Calculated properties

| formula | symmetry | case | method | remark | result | experiment |
|---|---|---|---|---|---|---|
| CuBe31O32 | Fmm2 | - | DFT (r2SCAN) | - | V/N 7 Å³/atom | - |
| HfTiAl | P63/mmc | - | DFT (PBEsol) | - | surface energy γ of the lowest-energy face in its most stable termination 1.94 J m⁻²; electron work function for the energetically most favorable surface orientation and termination 4.39 eV | - |
| weberite-type La3TaO7 | - | In substituting for Ta | r2SCAN, against HSE06's band edges | - | defect acceptor level above the valence band edge 1.11 eV; depth ΔE of the deepest defect level from the closer of Ec and Ev 1.11 eV | - |
| Tl5Al3Se8 | P-42m | - | r2SCAN+rVV10 | - | mass per unit volume 6.78 g cm⁻³; E_hull (compound itself excluded from the hull) 12 meV/atom; cohesive energy (E_coh) 3.53 eV atom⁻¹ | - |
| Zr5N2 | C2/c | - | DFT (r2SCAN) | - | magnetic moment 0.0 μ_B/atom | - |
| thorium germanate (ThGeO4) | I41/a | start: r²SCAN | G0W0@r2SCAN | - | energy difference between the lowest direct and fundamental quasiparticle gaps (G₀W₀, r²SCAN starting point) 0.00 eV | - |
| beta-K2SO4-type barium orthosilicate | - | - | r2SCAN, with faces that a learned potential relaxed and DFT didn't | - | energy of formation of a 5 nm nanocrystal based on surface slabs optimised with an ML potential instead of DFT -3.149 eV atom⁻¹ | - |
| (001) ZrFeIr surface | Imma | - | DFT (r2SCAN) | - | E_surf 2.4 J m⁻² | - |
| Pd7WSe16 | R-3 | - | r2SCAN+rVV10 | - | V/N 20 Å³/atom | - |
| VOCl | Pmmn | - | DFT (r2SCAN) | - | shear modulus 21 GPa; modulus of elasticity in tension 51 GPa | - |
| (0001) V4Ir4C3 surface | R-3m | - | DFT (r2SCAN) | - | E_surf 2.2 J m⁻² | - |
| (30-31) Cu3Sn surface | P63/mmc | - | DFT (r2SCAN) | - | E_surf 1.1 J m⁻² | - |
| Al2Ge2O7 | C2/c | - | DD-r2SCANH with spin-orbit coupling | - | calculated band-gap energy 7.7 eV | - |
| (0001) Mn3Ge2 surface | R-3m | - | RPBE | - | H adsorption energy (RPBE) -0.78 eV; OH adsorption energy (RPBE) -0.69 eV; relative adsorption energy Ead(H) − Ead(OH) at the RPBE level -0.10 eV | - |
| (11-23) CaLa2SnO6 surface | R3 | - | DFT (r2SCAN) | - | E_surf 1.1 J m⁻² | - |
| V3MoO6 | R3 | - | hybrid DFT (HSE06) | - | calculated direct band gap 1.80 eV; mass per unit volume 5.50 g cm⁻³; E_hull (compound itself excluded from the hull) 23 meV/atom | - |
| UFeIr2 | P4/mmm | - | DFT (r2SCAN) | - | incompressibility 204 GPa | - |
| La3Co2Ga3 | Cmcm | - | DFT (r2SCAN) | - | max. atomic moment 1.57 μB; net magnetization 0.00 T; unsigned degree of spin polarisation at EF 0.00 %; lowest energy among non-FM spin configurations, referenced to FM -11 meV per magnetic atom | - |
| LaYO2(O2) | Cm | Li substituting for Y | the study of a defect (r2SCAN, against HSE06's band edges, with one trapped carrier's self-interaction removed) | - | defect formation enthalpy at mid-gap EF under the growth conditions most favourable to the defect -0.49 eV | - |
| Mg4HfN4 | Cmcm | - | DFT (r2SCAN) | - | incompressibility 133 GPa | - |
| Pb8Sn7TaTe16 | Cm | - | r2SCAN+rVV10 | - | mass per unit volume 7.45 g cm⁻³; E_hull (compound itself excluded from the hull) 87 meV/atom; cohesive energy (E_coh) 3.35 eV atom⁻¹; density of states at the Fermi level 0.04 per eV per atom | - |
| (111) Hf2Ga surface | I4/mcm | - | DFT (r2SCAN) | - | E_surf 2.0 J m⁻² | - |
| (021) TiMoPd6 surface | Pmm2 | - | DFT (r2SCAN) | - | E_surf 2.0 J m⁻² | - |
| CdI2-type hafnium diselenide | - | - | DD-r2SCANH with spin-orbit coupling | - | calculated band-gap energy 1.1 eV | band gap 1.1 eV |
| stannite Ag2ZnSiSe4 | I-42m | - | r2SCAN+rVV10 | - | mass per unit volume 5.46 g cm⁻³; E_hull (compound itself excluded from the hull) 47 meV/atom; cohesive energy (E_coh) 3.37 eV atom⁻¹ | - |
| Pr3UN4 | P2/c | - | r2SCAN+rVV10 | - | incompressibility 158 GPa | - |
| CuHg8Zn7O16 | P-1 | - | r2SCANh | the magnetic order is undecided | max. atomic moment 0.73 μB; net magnetization 0.03 T; lowest energy among non-FM spin configurations, referenced to FM 0.0 meV per magnetic atom | - |
| ordered In0.125Ga0.875Sb | F-43m | O in an interstitial position | r2SCAN+rVV10 | - | effective volume of one added oxygen atom 13.3 Å³; O-induced change in net cell magnetic moment (one atom added) 0.00 μB | - |
| K2ZnTiO4 | Pca21 | - | hybrid DFT (HSE06) | - | calculated direct band gap 5.49 eV | - |
| Sc5NbN6 | C2/m | - | hybrid DFT (HSE06) | - | calculated band-gap energy 0.0 eV | - |
| CaBi2 | Cmcm | - | r2SCAN+rVV10 | - | enthalpy of formation -0.6 eV atom⁻¹ | - |
| Pd6Ag3Ge | P21/m | - | DFT (r2SCAN) | - | mass per unit volume 10.98 g cm⁻³; E_hull (compound itself excluded from the hull) 19 meV/atom; cohesive energy (E_coh) 3.91 eV atom⁻¹; density of states at the Fermi level 0.38 per eV per atom | - |